With r²SCAN, we obtain for Sc<sub>2</sub>Hf<sub>3</sub>N<sub>6</sub> (space group C2/m) a volume of 12.5 Å³ per atom.

With HSE06+D3, we obtain for MoSeS (space group P6<sub>3</sub>mc) a volume of 17.7 Å³ per atom.

Measurements on B2O3 (P3121) find a volume of 9.05 Å³/atom (diffraction). With HSE, we obtain for β-B<sub>2</sub>O<sub>3</sub> a volume of 7.4 Å³ per atom.

Calculations on V9S (space group Cmcm) with r²SCAN yield a volume of 13.3 Å³ per atom.

With r2SCAN+rVV10, we obtain for β-InSe (space group P6<sub>3</sub>/mmc) a volume of 29.6 Å³ per atom.

Calculations on Fe<sub>3</sub>V<sub>2</sub>O<sub>8</sub>(AsO<sub>4</sub>) (space group Cmcm) with r2SCAN+U yield a volume of 11.8 Å³ per atom.

Calculations on Zn<sub>8</sub>Ta<sub>7</sub>O<sub>24</sub>(NSO<sub>3</sub>) (space group Pm) with r2SCANh yield a volume of 13.1 Å³ per atom.

Calculations on Ba<sub>2</sub>PbO<sub>2</sub>(SO<sub>4</sub>) (space group Cmc2<sub>1</sub>) with r²SCAN yield a volume of 19.4 Å³ per atom.